MnHgSeTe (space group P3m1) by PBEsol (remark: not the ground state) => crystallographic density Dx 6.487 g/cm^3, mean distance to the closest neighbouring atom 2.578 Å, cell parameter a 4.385 Å, cell parameter along the c axis 7.103 Å, ⟨d⟩ from the Mn site to its 4 NNs 2.637 Å
BaSrAs₄O₁₂ (space group P2/m) by PBE => crystallographic density Dx 4.857 g/cm^3, mean distance to the closest neighbouring atom 1.955 Å, cell parameter a 4.973 Å, b-axis lattice constant 8.616 Å, cell parameter along the c axis 5.719 Å, β (conventional cell) 90.09 deg
CuPt-ordered InGaP2 (space group R3m), at 1.5 GPa by mBJ => theoretical lowest direct band-gap energy E_dir 1.780 eV; vs experimental value: InGaP2 (R3m) at ambient pressure: band gap 1.8 eV (spontaneously ordered sample, approximate value)
strontium calcium oxide (Sr₂CaO₃) (space group P-3m1), +2.4% biaxial strain in the (0001) plane by PBE => wavenumber of the lowest-lying optical phonon at the Brillouin zone centre (negative if imaginary) 89.89 cm-1, average high-frequency dielectric constant 3.813, orientationally averaged refractive index in the long-wavelength limit 1.953, extraordinary minus ordinary refractive index -0.016
wurtzite gallium nitride (space group P6₃mc), at 5 GPa by PBE0@PBE => theoretical lowest direct band-gap energy E_dir 3.799 eV; vs experimental value: GaN (hexagonal, P63mc) at ambient pressure: band gap 3.36 eV (300 K)
gallium aluminum oxide (GaAlO₃) (space group R3), +3% biaxial strain in the (0001) plane by PET-OMat-S (machine-learned potential) => elastic strain energy 24.16 meV atom⁻¹, mean in-plane normal stress in the tension-positive convention 12.49 GPa
In2PSb (space group P3m1) by RPBE => ΔHf -0.15 eV/atom
Ge2Bi2Te5 (space group Cm), -0.8% biaxial strain in the (001) plane by PBEsol => maximum distance from Ge to its first-shell neighbors 3.255 Å, strain perpendicular to the (001) plane 0.398 %
lithium tantalum niobium oxide (Li₂TaNbO₆) (space group R3), +2% biaxial strain in the (0001) plane by SevenNet-l3i5+D3(BJ) (machine-learned potential) => elastic strain energy 5.472 meV atom⁻¹, mean in-plane normal stress in the tension-positive convention 4.035 GPa
Pb₂SSe, nanosheet, +1.5% biaxial strain in its plane by WC (remark: doubtful) => CBM depth below vacuum 3.28 eV
intermetallic NiAgCu (space group P3m1) by PET-OMat-S (machine-learned potential) => C44 41.49 GPa, Poisson's ratio (Voigt–Reuss–Hill average) 0.339, longitudinal wave velocity of the polycrystalline aggregate 4.604 km/s, transverse elastic wave velocity in the polycrystal 2.275 km/s, Debye temperature from elastic wave velocities 319.6 K
scandium aluminum indium nitride (Sc₂AlIn₃N₆) (space group C2/m), +1.12% shear strain between [100] and [010] by PET-OMAD-S (machine-learned potential) => elastic strain energy 0.551 meV atom⁻¹, shear stress 1.376 GPa
gallium aluminum antimonide (Ga₇AlSb₈) (space group Pmm2), -2.4% biaxial strain in the (001) plane by PET-MAD-S 1.6 (machine-learned potential) => elastic strain energy 8.159 meV atom⁻¹, mean in-plane normal stress in the tension-positive convention -1.957 GPa
Hf₄CN₂ (space group I4/mmm), on the lattice of Nb4CN2 by vdW-DF-cx => theoretical E_gap 0.00 eV
tin monoxide (SnO), nanosheet by LDA => VBM depth below vacuum 5.77 eV
A15 V₃Pt, -1.5% biaxial strain in the (110) plane by PBE => volume 13.7 A^3/atom; vs experimental value: unstrained V3Pt (Pm-3n): volume 13.89 Å³/atom (diffraction)
intermetallic Fe₃Pt₆Ni₂Ag (space group C2/m), +2.4% biaxial strain in the (010) plane by PBE => volume 14.8 A^3/atom
intermetallic PtNi₂Cu (space group P-6m2) by PET-OMat-S (machine-learned potential) => GH 72.66 GPa, Young's modulus E in the Hill approximation 193.7 GPa, C11 322.3 GPa, C12 147.9 GPa, C13 125.8 GPa, C33 299.9 GPa
Bi4Ti3O12 (space group C2/m), at 4 GPa by PBE => average electron effective mass 0.62 m_0
Zr3SnS8, sheet by PBEsol => theoretical E_gap 0.00 eV
hafnium platinum sulfide (HfPtS₄) (space group P2/m) by PET-OMAD-S+D3(BJ) (machine-learned potential) => ΔHf -1.03 eV/atom
tin dioxide (SnO₂) (space group I4/m) by vdW-DF-cx => volume 15.7 A^3/atom; vs experimental value: SnO2 (P42/mnm): volume 11.97 Å³/atom (diffraction)
GeSi3O8 (space group Immm), at 6 GPa by MACE-MPA-0 (machine-learned potential) => wavenumber of the lowest-lying optical phonon at the Brillouin zone centre (negative if imaginary) 209.8 cm-1
thallium gallium titanium sulfide (TlGaTi₂S₆) (space group Pmm2), +1.6% biaxial strain in the (001) plane by LDA => theoretical E_gap 0.00 eV
ilmenite magnesium metastannate, at 2.5 GPa by rSCAN => average electron effective mass 0.33 m_0
cadmium selenide (CdSe) (space group Fm-3m) by PBEsol => mean carrier speed at the Fermi energy 4.368 10⁵ m/s
cubic HfO2 (space group Fm-3m), at 9 GPa by r2SCAN => theoretical lowest direct band-gap energy E_dir 4.448 eV; vs experimental value: HfO2 (monoclinic, P21/c) at ambient pressure: smallest direct gap 5.61 eV (powder, 300 K, diffuse reflectance)
HfPbSiGeO₈ (space group Imm2) by PBEsol => volume 10.9 A^3/atom
nevskite (bismuth monoselenide), +1.5% biaxial strain in the (0001) plane, other dimensions held by PBE+D3(BJ) => elastic strain energy 4.005 meV atom⁻¹, mean in-plane normal stress in the tension-positive convention 1.569 GPa
cesium strontium fluoride (CsSrF₃) (space group R-3c) by vdW-DF-cx => volume 21.4 A^3/atom
Ga3N2P (space group P3m1), -3% biaxial strain in the (0001) plane by PBE => N(E) within ~0.4 eV of EF 0.085 states/eV per atom, elastic strain energy 22.78 meV atom⁻¹, mean in-plane normal stress in the tension-positive convention -8.300 GPa
intermetallic YHfNbAl (space group Pmm2) by PET-OMat-S (machine-learned potential) => K0 82 GPa